VNbN₂ (space group P3m1)
functional: GGA-PBE
near-Fermi-level density of states (DOS, window half-width ≈ 0.2 eV): 0.555 states/eV per atom
average Fermi velocity: 2.639 10⁵ m/s

CoNiGeSi (space group Pmc21), +3.6% shear strain between [001] and [100]
functional: GGA-PBEsol
near-Fermi-level density of states (DOS, window half-width ≈ 0.2 eV): 0.350 states/eV per atom

CdIn2GeO6 (space group P-6m2), at 10 GPa
functional: GGA-PBE
near-Fermi-level density of states (DOS, window half-width ≈ 0.2 eV): 0.086 states/eV per atom

IrAsI, nanosheet
functional: WC
near-Fermi-level density of states (DOS, window half-width ≈ 0.2 eV): 0.821 states/eV per atom

PbBe₂Ge₂ (space group P4/nmm)
functional: r2SCAN+D3(BJ)
remark: doubtful
near-Fermi-level density of states (DOS, window half-width ≈ 0.2 eV): 0.186 states/eV per atom

TaNbW₂ (space group F4̄3m), at 3 GPa
functional: GGA-PBE
near-Fermi-level density of states (DOS, window half-width ≈ 0.2 eV): 0.686 states/eV per atom
average Fermi velocity: 6.925 10⁵ m/s

Ba₂TiRuO₆ (space group P4/mmm), at the lattice parameters of Sr₂TiRuO₆
functional: GGA-PBEsol
near-Fermi-level density of states (DOS, window half-width ≈ 0.2 eV): 0.358 states/eV per atom

B2 FeRh (space group Pm3̄m)
functional: optB88-vdW
near-Fermi-level density of states (DOS, window half-width ≈ 0.2 eV): 1.112 states/eV per atom
average Fermi velocity: 2.953 10⁵ m/s
spin polarization near the Fermi level: -78.56 %
maximum local spin moment: 3.104 Bohr magnetons
isotropically averaged Drude plasma energy: 5.919 eV
direction-averaged resistivity scaling figure of merit (ρ0λ): 6.664 10⁻¹⁶ Ω m²
experimental value: ordered moment 3 μB (CsCl structure, for Fe, neutron scattering)

Gd2CuO4 (space group I4/mmm), -1.5% uniaxial strain along [001]
functional: GGA-PBEsol
remark: doubtful
near-Fermi-level density of states (DOS, window half-width ≈ 0.2 eV): 0.119 states/eV per atom
spin polarization near the Fermi level: 13.39 %

CaCu5-type LaCu₅ (space group P6/mmm)
functional: LAK
near-Fermi-level density of states (DOS, window half-width ≈ 0.2 eV): 0.638 states/eV per atom

NbReB (space group Fmmm)
functional: GGA-PBEsol
near-Fermi-level density of states (DOS, window half-width ≈ 0.2 eV): 0.660 states/eV per atom

hcp Cu (space group P63/mmc), +1.5% biaxial strain in the (10-10) plane
functional: LDA (VWN)
near-Fermi-level density of states (DOS, window half-width ≈ 0.2 eV): 0.328 states/eV per atom
average Fermi velocity: 9.700 10⁵ m/s

CaIn₂C₂ (space group P2/m)
functional: r²SCAN
near-Fermi-level density of states (DOS, window half-width ≈ 0.2 eV): 0.262 states/eV per atom

Ta₄WC₅ (space group R3̄m)
functional: GGA-PBE
near-Fermi-level density of states (DOS, window half-width ≈ 0.2 eV): 0.339 states/eV per atom

Ta₂SiGe (space group Pmm2), +1.5% uniaxial deformation along [010], cell otherwise fixed
functional: r²SCAN
near-Fermi-level density of states (DOS, window half-width ≈ 0.2 eV): 0.336 states/eV per atom
average Fermi velocity: 7.340 10⁵ m/s
strain energy: 3.642 meV per atom
applied uniaxial stress (σ > 0 for tension): 4.670 GPa

Hf₂CN (space group R3̄m), +0.5% equibiaxial strain in (0001)
functional: GGA-PBEsol
near-Fermi-level density of states (DOS, window half-width ≈ 0.2 eV): 0.230 states/eV per atom
strain energy: 0.995 meV per atom
mean in-plane stress σ∥ (positive = tensile): 2.772 GPa

CdSnSeTe (space group R3m)
functional: GGA-PBE
remark: doubtful
near-Fermi-level density of states (DOS, window half-width ≈ 0.2 eV): 0.146 states/eV per atom

HfNbN2 (space group P4/mmm)
functional: GGA-PBE
near-Fermi-level density of states (DOS, window half-width ≈ 0.2 eV): 0.444 states/eV per atom
average Fermi velocity: 8.303 10⁵ m/s

TiMoN (space group P3m1), at the lattice parameters of TiMoC
functional: LDA
near-Fermi-level density of states (DOS, window half-width ≈ 0.2 eV): 0.437 states/eV per atom
average Fermi velocity: 4.823 10⁵ m/s

Pd₂Ni₂GeSi₃ (space group Pm), ε_biax = +1.5% in the (010) plane, all other strains zero
functional: TPSS
near-Fermi-level density of states (DOS, window half-width ≈ 0.2 eV): 0.285 states/eV per atom

TaNb₃C₄ (space group C2/m), at 4.5 GPa
functional: r²SCAN
near-Fermi-level density of states (DOS, window half-width ≈ 0.2 eV): 0.342 states/eV per atom

rock salt ZnTe (space group Fm3̄m)
functional: GGA-PBEsol
near-Fermi-level density of states (DOS, window half-width ≈ 0.2 eV): 0.490 states/eV per atom
average Fermi velocity: 6.713 10⁵ m/s

Ti2CN (space group Pmmn), +0.8% uniaxial strain along [010]
functional: GGA-PBEsol
near-Fermi-level density of states (DOS, window half-width ≈ 0.2 eV): 0.289 states/eV per atom
strain energy: 0.997 meV per atom
applied uniaxial stress (σ > 0 for tension): 4.316 GPa

VSnPtSe₆ (space group P3m1), +1% equibiaxial strain in (0001)
functional: GGA-PBEsol
near-Fermi-level density of states (DOS, window half-width ≈ 0.2 eV): 0.381 states/eV per atom
spin polarization near the Fermi level: 71.62 %
maximum local spin moment: 1.853 Bohr magnetons

bcc Ti
functional: GGA-PBEsol
near-Fermi-level density of states (DOS, window half-width ≈ 0.2 eV): 2.305 states/eV per atom
average Fermi velocity: 2.993 10⁵ m/s

HfTe₂ (space group P3̄m1)
functional: PBE+D3(BJ)
near-Fermi-level density of states (DOS, window half-width ≈ 0.2 eV): 0.297 states/eV per atom
average Fermi velocity: 5.127 10⁵ m/s
shear modulus (VRH average): 25.73 GPa
VRH-averaged elastic modulus E: 61.13 GPa
C11: 78.84 GPa
C12: 14.00 GPa

Al₂B₂N₃As (space group R3m)
functional: PBE+D4
near-Fermi-level density of states (DOS, window half-width ≈ 0.2 eV): 0.099 states/eV per atom

Cu4Zn (space group P-6m2), +5.4% shear strain between [0001] and [11-20]
functional: vdW-DF-cx
near-Fermi-level density of states (DOS, window half-width ≈ 0.2 eV): 0.293 states/eV per atom

Sr₂TiNbO₆ (space group P4/mmm)
functional: LDA
near-Fermi-level density of states (DOS, window half-width ≈ 0.2 eV): 0.194 states/eV per atom

Y₃In₂Ga₃ (space group P6̄m2)
functional: GGA-PBEsol
near-Fermi-level density of states (DOS, window half-width ≈ 0.2 eV): 0.873 states/eV per atom

ZrTi3Si4 (space group Pm), +2.4% biaxial strain in the (001) plane
functional: GGA-PBEsol
near-Fermi-level density of states (DOS, window half-width ≈ 0.2 eV): 0.316 states/eV per atom
strain energy: 14.74 meV per atom
mean in-plane stress σ∥ (positive = tensile): 6.429 GPa

CrSbS3, sheet, +1.2% biaxial strain in its plane
functional: WC
near-Fermi-level density of states (DOS, window half-width ≈ 0.2 eV): 0.491 states/eV per atom
spin polarization near the Fermi level: 98.54 %
maximum local spin moment: 3.160 Bohr magnetons
strain energy: 1.747 meV per atom
average in-plane stress σ2D (+ tensile, − compressive): 0.752 N/m